Q: What does r2SCAN give for Al₄C₇Si₄ in R3̄m?
A: The bulk elastic modulus is 196 GPa.

Task: estimate the r2SCAN result for GeNi₂Ti in P6₃/mmc.
Answer: G-modulus 87 GPa and Young modulus 226 GPa

Task: estimate the r2SCAN result for AlCuNi₂ in Fm3̄m.
Answer: atomic volume 11.3 Å³ per atom

Q: What does HSE06 give for O₁₂Pb₄TiZr₃ in I4mm?
A: The magnetic moment per atom is 0.00 Bohr magnetons per atom.

Q: What does r2SCAN give for Ir2AgP2Br in I4/mmm (face: (0 0 1))?
A: The {001} Wulff area fraction is 76 %.

Task: estimate the HSE06 result for GdO₆Rb₃Sc₂ in P6₃22.
Answer: calculated band gap 4.96 eV

Q: What does r²SCAN+U give for inverse spinel Al₂NiO₄ in Imma?
A: The maximum atomic magnetic moment μ_max is 1.68 Bohr magnetons, the magnetization is 0.00 T and the energy gain of the FM state over the most stable alternative spin configuration is -7 meV per magnetic atom.

Q: What does r²SCAN+U give for FeO₁₀TaTi₃ in Fdd2?
A: The maximum atomic magnetic moment μ_max is 3.99 Bohr magnetons, the magnetization is 0.00 T and the energy gain of the FM state over the most stable alternative spin configuration is -1 meV per magnetic atom.

Q: What does r2SCAN give for HfSTe in Pnma?
A: The E_f is -1.17 eV atom⁻¹.

Task: estimate the r2SCAN result for LaRh2P in Cmcm.
Answer: magnetic moment per atom 0.00 Bohr magnetons per atom

Q: What does r2SCAN give for pyrochlore Gd₂O₇Zr₂?
A: The G-modulus is 95 GPa and the Young modulus is 242 GPa.
Experimentally, Gd2O7Zr2 (Fd-3m) has a shear modulus of 92 GPa (ultrasonic pulse-echo) and a Young's modulus of 205 GPa (powder).

Q: What does HSE06 give for Ga₃InO₆ in P1̄?
A: The E_f is -1.86 eV atom⁻¹.

Q: What does r2SCAN give for Bi₂Nb₄Ta₁₉ in P4/mmm?
A: The E_f is 0.00 eV atom⁻¹.

Task: estimate the r2SCAN result for the (001) surface of FeCo2Si3 in P212121.
Answer: γ_surf 2.03 J m⁻²

Task: estimate the r2SCAN result for O₁₃Ru₃Sr₃ in P1̄.
Answer: atomic volume 14.3 Å³ per atom

Q: What does r2SCAN give for Au₂Nb₄PdPt₈ in Cm?
A: The G-modulus is 84 GPa and the Young modulus is 226 GPa.